First-principles data

PBEsol run on Ni3Ga7 (Im-3m), compare: structure finished: volume calculated with the PBEsol functional = 14.50 Å3/atom, PBEsol formation energy = -0.363 eV per atom
PBEsol run on palladium indium silicide Pd7InSi2 (I4/mmm, tetragonal), compare: mixture finished: volume calculated with the PBEsol functional = 15.26 Å3/atom, PBEsol formation energy = -0.649 eV per atom
PBEsol run on Zr3SiO8 (I-42m), compare: elements finished: volume calculated with the PBEsol functional = 10.61 Å3/atom, PBEsol formation energy = -3.333 eV per atom
PBEsol run on intermetallic Sr2Ni5Zn12 (R-3m, rhombohedral), compare: elements finished: volume calculated with the PBEsol functional = 14.95 Å3/atom, PBEsol formation energy = -0.220 eV per atom
PBEsol run on B2 MnRh, compare: elements finished: volume calculated with the PBEsol functional = 13.30 Å3/atom, PBEsol formation energy = -0.049 eV per atom, largest magnetic moment on any atom in GGA-PBEsol = 3.39 Bohr magnetons [experimental value: volume 14.10 Å³/atom (diffraction)]
PBEsol run on rhodium tin arsenide Rh2SnAs (P21/c, monoclinic), compare: mixture finished: volume calculated with the PBEsol functional = 16.56 Å3/atom, PBEsol formation energy = -0.572 eV per atom
PBEsol run on SrAg5 (P6/mmm), compare: elements finished: volume calculated with the PBEsol functional = 20.86 Å3/atom, PBEsol formation energy = -0.181 eV per atom [experimental value: volume 21.47 Å³/atom (diffraction)]
PBEsol run on Zr3GeO8 (I-42m, tetragonal), compare: mixture finished: volume calculated with the PBEsol functional = 10.86 Å3/atom, PBEsol formation energy = -3.081 eV per atom [experimental value: volume 10.91 Å³/atom (diffraction)]
PBEsol run on intermetallic Sr3Hg3Sn2 (Cmcm, orthorhombic), compare: mixture finished: volume calculated with the PBEsol functional = 29.12 Å3/atom, PBEsol formation energy = -0.614 eV per atom
PBEsol run on tantalum vanadium carbide TaV2C (Cmcm, orthorhombic), compare: mixture finished: volume calculated with the PBEsol functional = 11.57 Å3/atom, PBEsol formation energy = -0.428 eV per atom
PBEsol run on hafnium tantalum nitride Hf4TaN4 (I4/m, tetragonal), compare: mixture finished: volume calculated with the PBEsol functional = 12.30 Å3/atom, PBEsol formation energy = -1.635 eV per atom
PBEsol run on V5P3N (P63/mcm, hexagonal), compare: mixture finished: volume calculated with the PBEsol functional = 11.15 Å3/atom, PBEsol formation energy = -0.990 eV per atom, largest magnetic moment on any atom in GGA-PBEsol = 0.00 Bohr magnetons